Calculated properties

DFT (PBEsol) run on rock-salt lead telluride (space group Fm-3m, No. 225), +2.4% uniaxial strain along [001] finished: average volume per atom = 34 Å3/atom [observed: unstrained PbTe (Fm-3m): volume = 29.18 Å³/atom (diffraction)]
SevenNet-l3i5 (machine-learned potential) run on tetragonal perovskite barium titanate, -1% uniaxial strain along [100] finished: average volume per atom = 13 Å3/atom [observed: unstrained BaTiO3 (P4mm): volume = 12.86 Å³/atom (diffraction)]
r²SCAN+D4 run on MgO (space group F-43m) finished: average volume per atom = 12 Å3/atom [observed: MgO (Fm-3m): volume = 9.34 Å³/atom (diffraction)]
DFT (PBE) run on LuNiIn2Al2 (space group Cmcm, No. 63) finished: average volume per atom = 20 Å3/atom
PET-OMAD-S (machine-learned potential) run on Ge2C (space group Fd-3m, No. 227) finished: average volume per atom = 14 Å3/atom
revPBE+U+D4 run on Mg2ZnO3 (space group P-3m1, No. 164) finished: average volume per atom = 11 Å3/atom
DFT (PBEsol) run on trigonal magnesium arsenide finished: average volume per atom = 21 Å3/atom [observed: Mg3As2 (Pn-3m): volume = 22.70 Å³/atom (diffraction)]
PET-MAD-S 1.6 (machine-learned potential) run on Ni2GaAl2 (space group P3m1) finished: average volume per atom = 13 Å3/atom
MACE-MPA-0 (machine-learned potential) run on Sc2Pd3Al3 (space group P-4m2, No. 115), +1.5% biaxial strain in the (001) plane finished: average volume per atom = 17 Å3/atom
PBE+D3(BJ) run on ordered W0.25Mo0.75S2 (space group Imm2, No. 44), -0.8% biaxial strain in the (010) plane finished: average volume per atom = 17 Å3/atom
DFT (PBE) run on cubic Laves phase Ni2Y finished: average volume per atom = 15 Å3/atom [observed: volume = 15.26 Å³/atom (diffraction)]
MACE-MPA-0 (machine-learned potential) run on Pb2ZrGeN4 (space group Cm, No. 8), at 20 GPa finished: average volume per atom = 14 Å3/atom
DFT (PBE) run on In6Al2N7As (space group Cm, No. 8) finished: average volume per atom = 16 Å3/atom
DFT (PBEsol) run on rutile germanium dioxide, -0.8% uniaxial strain along [100] finished: average volume per atom = 9 Å3/atom [observed: unstrained GeO2 (P42/mnm): volume = 9.26 Å³/atom (diffraction)]
PBE+U run on CoHf2O5 (space group Cmcm, No. 63) finished: average volume per atom = 14 Å3/atom
DFT (PBEsol) run on zinc metastannate (ZnSnO3) (space group Cm, No. 8) (remark: doubtful) finished: average volume per atom = 12 Å3/atom
r2SCAN meta-GGA run on ordered Sn0.5Ge0.5C7 (space group P-4m2, No. 115), +1% biaxial strain in the (001) plane finished: average volume per atom = 8 Å3/atom
r2SCAN meta-GGA run on In4BP5 (space group Cm, No. 8), +1% biaxial strain in the (001) plane finished: average volume per atom = 23 Å3/atom
DFT-LDA run on antimony tribromide (SbBr3) (space group C2/m, No. 12) finished: average volume per atom = 32 Å3/atom [observed: SbBr3 (P212121): volume = 34.39 Å³/atom (diffraction)]
DFT (PBE) run on ordered TiSi0.5Ge1.5 (space group C2, No. 5), +1% uniaxial strain along [001] finished: average volume per atom = 16 Å3/atom
DFT (PBE) run on ordered Sn0.5Ge0.5 (space group I-4m2, No. 119) finished: average volume per atom = 24 Å3/atom
PET-OMat-S (machine-learned potential) run on Cu3Te2 (space group P4mm, No. 99), +4.5% biaxial strain in the (001) plane finished: average volume per atom = 21 Å3/atom
PBE+D3(BJ) run on titanium tetrachloride (TiCl4) (space group P2/c, No. 13) finished: average volume per atom = 25 Å3/atom [observed: TiCl4 (P21/c): volume = 29.62 Å³/atom (150 K, diffraction)]
PET-MAD-S 1.6 (machine-learned potential) run on Hf2Ta3C5 (space group C2/m, No. 12), -1% uniaxial strain along [010] finished: average volume per atom = 11 Å3/atom
r2SCAN meta-GGA run on L12 Fe3Pt (space group Pm-3m, No. 221) finished: average volume per atom = 13 Å3/atom [observed: volume = 14.49 Å³/atom (diffraction)]
DFT (PBEsol) run on Sr2CuCoO6 (space group P4/mmm, No. 123), +1% uniaxial strain along [100] finished: average volume per atom = 11 Å3/atom
GFN1-xTB (tight binding) run on bismuth telluride (Bi2Te3) (space group R-3m, No. 166) finished: average volume per atom = 30 Å3/atom [observed: volume = 33.87 Å³/atom (diffraction)]
PET-OMat-S (machine-learned potential) run on Ba2NiB6O12 (space group R-3, No. 148) finished: average volume per atom = 12 Å3/atom
rev-vdW-DF2 run on Li5PS4Cl2 (space group Amm2, No. 38), -0.75% uniaxial strain along [010] finished: average volume per atom = 18 Å3/atom
MS2 run on SrCaZr2O6 (space group I-42m, No. 121) finished: average volume per atom = 14 Å3/atom
DFT (PBE) run on KI (space group Fm-3m), at 4 GPa finished: average volume per atom = 37 Å3/atom [observed: KI (Fm-3m) at ambient pressure: volume = 43.78 Å³/atom (diffraction)]
PET-OMat-S (machine-learned potential) run on ordered NiAs0.5Sb0.5 (space group Cm, No. 8) finished: average volume per atom = 16 Å3/atom